Calculated properties

| Formula | Space group | Case | Method | Remark | Result | measured |
|---|---|---|---|---|---|---|
| tetragonal perovskite PTO | - | under biaxial strain of +1.5% in the (110) plane | GLLB-SC | - | calculated min. direct gap 4.052 eV | - |
| chalcopyrite copper indium telluride | - | under biaxial strain of -1.5% in the (110) plane | BEEF-vdW | - | calculated band gap 0.0 eV | unstrained CuInTe2 (I-42d): band gap = 0.95 eV |
| Sr₂BiSb₂ | Immm | constrained to the Ba₂BiSb₂ lattice | GGA-PBEsol | - | calculated band gap 0.0 eV | - |
| Au2AgZn | P4/mmm | - | HSE | - | calculated band gap 0.0 eV | - |
| MgZn₅S₄Se₂ | P3m1 | +2% biaxial strain parallel to (0001), zero out-of-plane strain | r²SCAN | - | calculated band gap 2.1 eV | - |
| Co₂NiPt₃Cu₆ | C2/m | - | r²SCAN | - | E_form 0.0 eV atom⁻¹ | - |
| Ba₂Zn₂AsSbF₂ | P4mm | -1% uniaxial strain parallel to [100] | GAM | - | calculated band gap 0.2 eV | - |
| CsAuCaTe₂ | Cmme | - | HSE | without LO-TO splitting | highest phonon wavenumber at q = 0 (without LO–TO splitting) 227 1/cm | - |
| GaB₂NAs₂ | P3m1 | at p = 1.5 GPa | r²SCAN | - | lowest optical-branch frequency at the BZ center (negative for an imaginary mode) 107.9 1/cm | - |
| Au2Ga2Sn | P-3m1 | - | DFT-LDA | - | E_form -0.2 eV atom⁻¹ | - |
| InGaN₂ | I-42d | - | HSE | - | calculated min. direct gap 1.504 eV | In0.5Ga0.5N (alloy, wurtzite, P63mc): band gap = 1.75 eV (film, 295 K, optical absorption) |
| Sn₃Si₅GeC₃ | Cm | under biaxial strain of -1.5% in the (001) plane | vdW-DF2 | - | E_strained − E_unstrained 5.848 meV atom⁻¹; ⟨σ∥⟩ (tension positive) -3.166 GPa | - |
| PdAuCuSn₂ | P3m1 | - | r2SCAN+rVV10 | - | volume per atom 19 Å³ per atom | - |
| Ga3AlSb4 | Amm2 | +2.4% uniaxial strain along [001], other dimensions held | r²SCAN | - | calculated band gap 0.4 eV | - |
| Nb4Rh4Sn3Sb | P-43m | +1% biaxial strain in the (111) plane, other dimensions held | DFT-LDA | - | calculated band gap 0.0 eV | - |
| LaAuZnGa₂ | I-4m2 | constrained to the LaCuZnGa₂ lattice | OFR2 | - | average DOS within approximately ±0.2 eV of the Fermi level 0.342 states/eV per atom | - |
| SrWF₆ | P312 | - | PET-OMat-S (machine-learned potential) | without LO-TO splitting | highest phonon wavenumber at q = 0 (without LO–TO splitting) 580 1/cm | - |
| Mo₂C (dimolybdenum carbide) | P-31m | - | GGA-PBEsol | - | E_form -0.2 eV atom⁻¹ | Mo2C (phase not stated): formation enthalpy = -45.56 kJ/mol (298 K) |
| NaBrF₂ | P6₃/mmc | constrained to the NaClF₂ lattice | HSE12 | - | calculated min. direct gap 3.607 eV | - |
| TiNiSi₄ | P4/mmm | under biaxial strain of -1.6% in the (100) plane | r²SCAN | - | c 6.794 Å; D_calc 4.248 g/cc; mean nearest-neighbour (NN) spacing 2.367 Å; minimum distance from Ni to its nearest neighbors 2.315 Å; longest Ni bond length in the first coordination shell 2.327 Å; εzz (z normal to the (100) plane) 1.125 % | - |
| HfZrTi₂S₈ | P3m1 | - | DFT-LDA | - | volume per atom 19 Å³ per atom | - |
| La₄Sn₃PbO₄ | I4mm | - | GGA-PBEsol | - | maximum zone-centre phonon frequency ω_max of the modelled cell 507.8 1/cm; E_mix (ref. LaSnO and LaPbO, both P4/nmm) 2.021 meV atom⁻¹ | - |
| BaAuSi | Pmma | - | optPBE-vdW | doubtful: it includes the strain energy of another functional's geometry | E_form -0.6 eV atom⁻¹ | - |
| FeSi-type RuGe | - | +1% uniaxial strain parallel to [111] | r²SCAN | - | lowest optical-branch frequency at the BZ center (negative for an imaginary mode) 116.8 1/cm | - |
| Y₆AlGaN₂ | Fm-3m | - | vdW-DF-cx | - | volume per atom 21 Å³ per atom | - |
| InAl₂N₃ | I-4m2 | at p = 20 GPa | r²SCAN | without LO-TO splitting | highest phonon wavenumber at q = 0 (without LO–TO splitting) 816 1/cm | - |
| TaNiSi | F-43m | at p = 5 GPa | HSE12s | without LO-TO splitting | highest phonon wavenumber at q = 0 (without LO–TO splitting) 328 1/cm | - |
| YCO3F | P-62m | - | r2SCAN-L | - | average electron effective mass 1.90 m0 | - |
| Cd5S4Se | Cm | +1.5% uniaxial strain along [010] | GGA-PBEsol | - | volume per atom 25 Å³ per atom | - |
| PdRuGe | P63/mmc | - | GGA-PBEsol | - | E_form -0.2 eV atom⁻¹ | - |
| IrNi | P4/mmm | - | GGA-PBEsol | - | basal-plane ρλ 4.606 10⁻¹⁶ Ω m²; ρλ figure of merit for c-axis transport 5.175 10⁻¹⁶ Ω m² | - |
| AsSeCl | P3m1 | +3% biaxial strain parallel to (0001), zero out-of-plane strain | r2SCAN+D3(BJ) | - | lowest optical-branch frequency at the BZ center (negative for an imaginary mode) 67.47 1/cm | - |